* HfMo2(100) covered by Y2BiO2(001): r²SCAN+rVV10 work of separation per unit area 3.33 J/m^2, minimum distance across the interface d_min 2.89 Å, work function of the film minus that of the substrate 1.29 eV
* monoclinic BiVO4(010) covered by IrF3(01-12): r²SCAN+rVV10 work of separation per unit area 1.75 J/m^2, minimum distance across the interface d_min 1.99 Å, interface dipole 1.75 eV
* AlAs(110)/CaSnF6(01-12) interface, lattice match 2: r²SCAN+rVV10 with HSE06 band edges valence band offset ΔE_v (positive if lower in the substrate) 6.32 eV, conduction band offset ΔE_c (positive if lower in the substrate) 0.326 eV
* Rh2P(111) contact on Ba3Nb2O8(0001): r²SCAN+rVV10 with HSE06 band edges (remark: this method failed a lab check: a barrier's change between two metals on one substrate) E_c − E_F at the interface 3.03 eV, E_F − E_v at the interface 3.16 eV
* film of AlLu on Al2O3: r2SCAN (remark: a learned potential made the glass) Φ_m of the separated electrode 3.06 eV, unrelaxed work of separation 2.75 J/m^2
* interface of Si0.125Ge0.84375Sn0.03125 with Ge on Ge(001): HSE06 + spin-orbit coupling conduction band offset ΔE_c (positive if lower in the first layer) -0.0170 eV, valence band offset ΔE_v (positive if lower in the second layer) -0.0506 eV, computed energy gap of the first layer 0.783 eV, computed energy gap of the second layer 0.716 eV
* BaZnOS (space group Cmcm): derived from HSE06 and from an estimate of the branch point (r²SCAN) shifted branch point energy E_BP measured from the valence band edge 1.966 eV
* tetragonal Cd2AsBr (space group I-42d, no. 122): r²SCAN+rVV10 crystallographic density D_x 5.15 g/cm³, signed distance to the hull of all other phases (positive above) 48 meV per atom, cohesive energy per atom 2.24 eV/atom
* tetragonal MgZn3Te4 (space group I-42m, no. 121): HSE06 computed energy gap 2.39 eV; vs expt.: MgZn3Te4 (alloy, F-43m): band gap 2.4 eV (UV-vis-NIR transmittance)
* monoclinic Ga4SiO8 (space group C2/m, no. 12), (71-1) facet: r2SCAN surface energy σ 1.22 J/m^2
* AlGaN2(010) [wurtzite (10-10)] covered by Cu3AsS4(110): r²SCAN+rVV10 work of separation per unit area 0.798 J/m^2, minimum distance across the interface d_min 1.94 Å, interface dipole 0.0643 eV
* tetragonal Rh3Pt (space group I4/mmm, no. 139): r2SCAN crystallographic density D_x 14.83 g/cm³, signed distance to the hull of all other phases (positive above) -1 meV per atom, cohesive energy per atom 5.52 eV/atom, density of states at the Fermi level 1.42 per eV per atom
* fcc Co(111) contact on CaTe(100): r²SCAN+rVV10 with HSE06 band edges (remark: this method failed a lab check: a barrier's change between two metals on one substrate) E_c − E_F at the interface 0.566 eV, E_F − E_v at the interface 1.46 eV
* Ag(001) on an Al-terminated Ti3AlC2(0001) (312 MAX type) substrate: r²SCAN+rVV10 interface separation energy 2.25 J/m^2, effective work of adhesion min(W_sep, 2γ_metal) 2.25 J/m^2, Young–Dupré contact angle 42.5 deg, metal–substrate distance 2.01 Å
* P-6m2 WN(0001) on Pnma Ni2Si(001), fit 4: r²SCAN+rVV10 work of separation per unit area 5.37 J/m^2, minimum distance across the interface d_min 2.43 Å, work function of the film minus that of the substrate 0.709 eV
* HfN(100) contact on Cs2HgO2(001), lattice match 2: r²SCAN+rVV10 with HSE06 band edges (remark: this method failed a lab check: a barrier's change between two metals on one substrate) E_c − E_F at the interface 1.57 eV, E_F − E_v at the interface 1.84 eV
* film of Y3Mo on SiO2: r2SCAN (remark: a learned potential made the glass) gate electrode EWF 3.07 eV, Φ_m of the separated electrode 2.84 eV
* RuAl(110)/1L SnS2 contact: r²SCAN+rVV10 with HSE06 band edges (remark: the sheet didn't stay whole; this method failed a lab check: a barrier's change between two contacts, against spectra) E_c − E_F at the interface 0.735 eV, E_F − E_v at the interface 1.73 eV
* PtAs2(110) covered by PtGe2(110): r²SCAN+rVV10 (remark: this method failed a lab check: work of separation) work of separation per unit area 2.10 J/m^2
* GaAs(110) covered by NiSi2(111): r²SCAN+rVV10 (remark: this method failed a lab check: work of separation) work of separation per unit area 1.07 J/m^2
* Si(111) covered by CaI2(0001): r²SCAN+rVV10 minimum distance across the interface d_min 3.76 Å
* PbZrO3(001) covered by Ba2ZrO4(001): r²SCAN+rVV10 work of separation per unit area 2.75 J/m^2, minimum distance across the interface d_min 2.10 Å, interface dipole -1.67 eV
* GeSe(100)/CdAs2(110) interface: r²SCAN+rVV10 with HSE06 band edges valence band offset ΔE_v (positive if lower in the substrate) 0.100 eV, conduction band offset ΔE_c (positive if lower in the substrate) 0.523 eV
* Fm-3m Na2Te(110) on Fd-3m Y2Ti2O7(110): r²SCAN+rVV10 work of separation per unit area 0.627 J/m^2, minimum distance across the interface d_min 2.28 Å, interface dipole 0.586 eV
* Cu(001) on a LaAlO3(11−20) (rhombohedral perovskite type) substrate: r²SCAN+rVV10 with HSE06 band edges E_c − E_F at the interface 1.58 eV
* Ag(100) contact on BaZnF4(010), lattice match 2: r²SCAN+rVV10 with HSE06 band edges (remark: this method failed a lab check: a barrier's change between two metals on one substrate) E_c − E_F at the interface 1.64 eV, E_F − E_v at the interface 5.52 eV
* Fm-3m Co2MnAl(110) on Pm-3m YAg(110): r²SCAN+rVV10 work of separation per unit area 2.89 J/m^2, minimum distance across the interface d_min 2.42 Å, work function of the film minus that of the substrate 1.24 eV
* MoSe2(0001) covered by RbTmS2(10-14): r²SCAN+rVV10 work of separation per unit area 0.333 J/m^2, minimum distance across the interface d_min 3.48 Å, interface dipole -0.412 eV
* interface of Zn0.5Cd0.5Se with Cd0.625Mg0.375S0.6875Se0.1875Te0.125 on InP(001): HSE06 + spin-orbit coupling conduction band offset ΔE_c (positive if lower in the first layer) 0.186 eV, valence band offset ΔE_v (positive if lower in the second layer) 0.266 eV, computed energy gap of the first layer 1.75 eV, computed energy gap of the second layer 2.20 eV
* NaInSe2(10-14)/Ge(100) interface: r²SCAN+rVV10 with HSE06 band edges valence band offset ΔE_v (positive if lower in the substrate) -1.90 eV, conduction band offset ΔE_c (positive if lower in the substrate) -0.791 eV
* Fe deposited on GaAs(100): r²SCAN with HSE06 band edges (remark: this method failed a lab check: a barrier's change between two contacts on one III–V crystal; this method failed a lab check: a barrier's change between two nitrides or other such compounds on Si or Ge) E_c − E_F at the interface 0.576 eV, E_F − E_v at the interface 0.649 eV; vs expt.: Fe on GaAs: Schottky barrier for electrons 0.8 eV (single crystal, 298 K, n-type, electrodeposited contact, ideality factor 1.02, current-voltage), Schottky barrier for holes 0.6 eV (p-type, I-V)
* SrV2O6(001) covered by Au(110): r²SCAN+rVV10 minimum distance across the interface d_min 2.27 Å, interface dipole 0.450 eV